At the PBEsol level, Nb2S5 [I4/mmm, no. 139] shows a volume of 34 Å³ per atom.
According to LDA, Zr4NbN5 [R-3m, no. 166] has a volume of 11 Å³ per atom.
According to PBE, Pd3Zn3SnGe [Pm, no. 6] ((001) plane strained biaxially by +2.4%) has a density of states within about 0.2 eV of the Fermi level of 0.308 states/eV per atom.
According to optB88-vdW, MoWS4 [P-6m2, no. 187] ((0001) plane strained biaxially by +2%) has a computed smallest direct gap of 1.255 eV. Experiment gives unstrained MoWS4 (alloy, P63/mmc) a smallest direct gap of 1.92 eV (80 K, reflectance).
At the rSCAN level, a sheet of Ge2TeSe (+2% uniaxial strain along a shortest lattice vector) (remark: doubtful) shows an ionization energy of 4.7 eV.
According to PET-MAD-S 1.6+D3(BJ) (machine-learned potential), AuBr [P42/ncm] has a shear modulus (Hill average) of 7.95 GPa, a Young's modulus (Hill average) of 21.19 GPa, an elastic constant C11 of 30.42 GPa, an elastic constant C12 of 20.90 GPa, an elastic constant C13 of 15.32 GPa and an elastic constant C33 of 28.39 GPa.
According to EAM (force field), TiCo2Al [P4/mmm] (+2% biaxial strain in the (110) plane) has a volume of 14 Å³ per atom.
According to MS2, HfZrN2 [P3m1, no. 156] (remark: doubtful: it includes the strain energy of another functional's geometry) has a formation energy of -1.8 eV per atom.
According to optB88-vdW, Y2AlN3 [Immm, no. 71] has a hole mass (harmonic mean over directions) of 0.438 m_e.
At the LDA level, Ti2NbN3 [Cmmm, no. 65] (remark: doubtful: it includes the strain energy of another functional's geometry) shows a formation energy of -1.9 eV per atom.
According to MEAM (force field), MnFe [Pm-3m, no. 221] (uniaxial strain ε = +1.5% along [111]) has a volume of 12 Å³ per atom.
At the PET-MAD-S 1.6 (machine-learned potential) level, B1 lead(II) selenide (uniaxial strain ε = -1.6% along [110]) shows an energy relative to the unstrained cell of 0.939 meV/atom and a uniaxial stress, positive in tension of -0.654 GPa.
At the PBEsol level, Ta2MoVC4 [R-3m, no. 166] ((0001) plane strained biaxially by +0.5%) shows a strain normal to the (0001) plane of -0.373 %.
At the MACE-MPA-0+D3(BJ) (machine-learned potential) level, bayerite H3AlO3 [P2_1/c, no. 14] ((100) plane strained biaxially by -3%) shows a volume of 7 Å³ per atom.
At the LDA level, Zn2SnGeO6 [R3, no. 146] ((0001) plane strained biaxially by -1.2%) shows a strain normal to the (0001) plane of 1.094 %.
According to MACE-MPA-0 (machine-learned potential), LaNbO4 [I41/a] (-3% biaxial strain in the (001) plane) has an energy relative to the unstrained cell of 18.72 meV/atom and a mean in-plane stress, positive in tension of -7.077 GPa.
According to LDA, In3Ga2As5 [Cm, no. 8] ((100) plane strained biaxially by -3%) has a volume of 25 Å³ per atom.
According to mBJ, Ge4Si [Imma] (-2% biaxial strain in the (010) plane) has a computed band gap of 0.7 eV. In the lab, unstrained Ge0.8Si0.2 (alloy, Fd-3m) shows a band gap of 0.86 eV (single crystal).
According to HSE06@PBE, vacancy-ordered double perovskite cesium hexachlorostannate(IV) has a computed band gap of 4.0 eV. As measured, it has an optical gap of 4.53 eV (powder, diffuse reflectance).
At the PBE level, CuAl3 [I4/mmm, no. 139] shows a density of states within about 0.2 eV of the Fermi level of 0.339 states/eV per atom and a mean Fermi velocity of 12.79 10⁵ m/s.
At the rigid-ion Morse (force field) level, MgZnSnSiO6 [R3, no. 146] shows a lowest optical phonon at the zone centre (negative if imaginary) of 147.7 cm⁻¹.
According to PW91, zinc(II) oxide (ZnO) has a volume of 12 Å³ per atom. Measurements on ZnO (P63mc) find a volume of 11.90 Å³/atom (293 K, diffraction).
At the PBEsol level, Ti10Ge5Si [Amm2, no. 38] ((100) plane strained biaxially by +2%) shows a lattice constant a of 5.100 Å, a lattice constant b of 13.20 Å, a lattice constant c of 7.639 Å, a density of 5.616 g/cm³, a mean distance to the nearest neighbour of 2.586 Å and a shortest distance from Ti to its first shell of neighbours of 2.539 Å.
According to WC, InSc4N5 [I4/m, no. 87] has a hole mass (harmonic mean over directions) of 0.441 m_e.